| compound | space group | case | theory | remark | theoretical minimum direct energy gap [eV] | experimental value |
|---|---|---|---|---|---|---|
| orthorhombic ordered Sn0.25Ge0.25Si0.5O2 | Pmmm, orthorhombic | +3% biaxial strain in the (001) plane | PBE0@PBE | - | 3.933 | - |
| trigonal ordered ZnS0.25Se0.5Te0.25 | P3m1, trigonal | +0.8% biaxial strain in the (0001) plane | HSE06@PBE | - | 1.230 | - |
| rhombohedral CdPbTe2 | R3m, rhombohedral | - | B3LYP | - | 2.399 | - |
| orthorhombic ordered Si0.5Ge0.5 | Pnma, orthorhombic | +2% uniaxial strain along [010] | DFT-PBE | doubtful: the gap is so narrow that the bands may be crossed or inverted | 0.096 | - |
| M'-YTaO4 | P2/c | at 5 GPa | HSE06@PBE | - | 6.342 | YTaO4 (C2/c) at ambient pressure: band gap = 5.0 eV (transmittance) |
| beta-HNaO4S | - | +3.6% shear strain between [100] and [010] | HSE06@PBE | - | 7.796 | - |
| AlHO2 | - | sheet | HSEsol | doubtful: the run may have ended in a false, metastable or unconverged electronic or spin state | 5.811 | - |
| zinc blende GaN | - | - | GW (G0W0 from PBE) | - | 2.426 | band gap = 3.3 eV (cubic) |